| Formula | Symmetry | System | experiment | Method | Remark | Enthalpy of formation [eV atom⁻¹] |
|---|---|---|---|---|---|---|
| TiVGe2 | Imm2 | - | - | DFT (PBEsol) | - | -0.4 |
| Na₃SI | Pm-3m | - | - | DFT (r2SCAN) | - | -1.4 |
| CsSrI₂Cl | Pm | - | - | PET-OMat-S+D3(BJ) (machine-learned potential) | - | -2.1 |
| Ge2Sb2Se5 | P-3m1 | - | - | rev-vdW-DF2 | - | -0.3 |
| AlCu | R-3m | - | AlCu (C2/m): formation enthalpy = -9.8 kcal/mol (298 K) | PET-OMAD-S (machine-learned potential) | - | -0.1 |
| rock salt niobium(IV) carbide | - | - | formation enthalpy = -33.6 kcal/mol (cubic) | RPBE | doubtful: it includes the strain energy of another functional's geometry | -0.6 |
| In₃GaTeSe₃ | Cm | nanosheet, number of layers: 1 | - | PBE+D3(BJ) | - | -0.4 |
| ordered Ta₀.₅Nb₀.₅W₆ | Cmmm | - | - | SCAN | doubtful: it includes the strain energy of another functional's geometry | 0.0 |
| anhydrous lithium hydroxide | P4/nmm | nanosheet, number of layers: 1 | - | PBEsol+D3(BJ) | - | -1.6 |
| Nb₂WMo₂ | C2/m | - | - | PET-MAD-S 1.6 (machine-learned potential) | - | 0.0 |
| ZrTa₂Ga₉ | C2/m | - | - | DFT (PBE) | doubtful: it includes the strain energy of another functional's geometry | -0.3 |
| Ti₂VCN₂ | P3m1 | - | - | DFT-LDA | doubtful: it includes the strain energy of another functional's geometry | -1.6 |
| orthorhombic chromous iodide | - | - | formation enthalpy = -159 kJ/mol (orthorhombic) | PBE+D3(BJ) | - | -0.6 |
| Ti₂Rh₅Cu₂Al₅ | P4mm | - | - | DFT (r2SCAN) | doubtful: it includes the strain energy of another functional's geometry | -0.8 |
| tantalum(V) oxide | Cmmm | - | Ta2O5 (phase not stated): formation enthalpy = -489 kcal/mol (298 K) | DFT (PBE) | - | -2.8 |
| ordered Cs₀.₅Rb₀.₅ | P2₁/m | - | - | PET-MAD-S 1.6 (machine-learned potential) | - | 0.0 |
| Zn₂HfO₄ | Fd-3m | - | - | MACE-MPA-0 (machine-learned potential) | - | -2.3 |
| M'-yttrium orthotantalate | P2/c | - | formation enthalpy = -2067 kJ/mol (M' monoclinic, powder, 298 K, oxide melt solution calorimetry with literature oxide enthalpies) | SCAN | doubtful: it includes the strain energy of another functional's geometry | -3.6 |
| Ge₂SiN₄ | P2₁/m | - | - | PW91 | doubtful: it includes the strain energy of another functional's geometry | -0.4 |
| Ga₄Al₃InO₁₂ | R3 | - | - | MACE-MPA-0 (machine-learned potential) | - | -2.4 |
| Ga2AlAsSb2 | Cm | - | - | DFT (PBE) | - | -0.2 |
| ScInGa2Al4O12 | P1 | - | - | MACE-MPA-0 (machine-learned potential) | - | -2.7 |
| TiGeO₄ | Cmmm | - | - | r2SCAN+rVV10 | doubtful: it includes the strain energy of another functional's geometry | -2.7 |
| 3R-WS2 | R3m | - | WS2 (P63/mmc): formation enthalpy = -0.89619 eV/atom (298 K) | DFT-LDA | doubtful: it includes the strain energy of another functional's geometry | -1.0 |
| 2H-stannic sulfide | - | nanosheet, number of layers: 1 | - | MACE-MPA-0+D3(BJ) (machine-learned potential) | - | -0.5 |
| SnHfSi₂O₈ | P-1 | - | - | DFT (PBE) | - | -2.4 |
| ordered NiSi₀.₅Ge₀.₅ | Pmc2₁ | - | - | RPBE | doubtful: it includes the strain energy of another functional's geometry | -0.4 |
| anatase (titanium(IV) oxide) | - | - | formation enthalpy = -218.1 kcal/mol (anatase, 298 K) | SevenNet-0 (machine-learned potential) | - | -3.1 |
| HfO2 | P-3m1 | - | HfO2 (phase not stated): formation enthalpy = -271.5 kcal/mol (298 K) | PBE+D3(BJ) | - | -3.4 |
| SnGe₂C₃ | Imm2 | - | - | DFT (r2SCAN) | - | 0.5 |
| Ba₂ZrSi₂O₈ | P4bm | - | - | SevenNet-0 (machine-learned potential) | - | -3.1 |
| SrCaN | P2/m | - | - | PET-OMat-S (machine-learned potential) | - | -0.7 |